Calculations on fcc calcium (Fm3̄m, #225) with r²SCAN yield a volume per atom of 43.1 Å³ per atom. Measurements on Ca (Fm-3m) find a volume of 43.34 Å³/atom (diffraction).
With PBEsol, we obtain for TiNiGeSi (Pm) a formation energy per atom of -0.46 eV atom⁻¹.
Calculations on lithium aluminum telluride (LiAlTe₂) (Amm2, #38) with LDA yield a mean carrier speed at the Fermi energy of 6.496 10⁵ m/s.
Calculations on TiSnS₄ (titanium tin sulfide) (P3̄m1, #164) with HSE06 yield a calculated minimum direct band gap of 1.272 eV.
Calculations on intermetallic NiMn (R3̄m, #166) with LDA (remark: doubtful) yield an electronic density of states near the Fermi level (within about 0.2 eV) of 1.619 states/eV per atom and a mean carrier speed at the Fermi energy of 2.877 10⁵ m/s.
Calculations on Pb₂HfGeN₄ (Cm, #8) with PBE yield a calculated band gap of 1.85 eV.
Calculations on intermetallic TiW (Cmmm, #65) (+2.4% uniaxial strain along [001]) with PBEsol+SOC yield an electronic density of states near the Fermi level (within about 0.2 eV) of 1.444 states/eV per atom and a mean carrier speed at the Fermi energy of 3.743 10⁵ m/s.
With r²SCAN, we obtain for RuCoNiSi₆ (ruthenium cobalt nickel silicide) (P3m1, #156) (remark: doubtful: it includes the strain energy of another functional's geometry) a formation energy per atom of -0.36 eV atom⁻¹.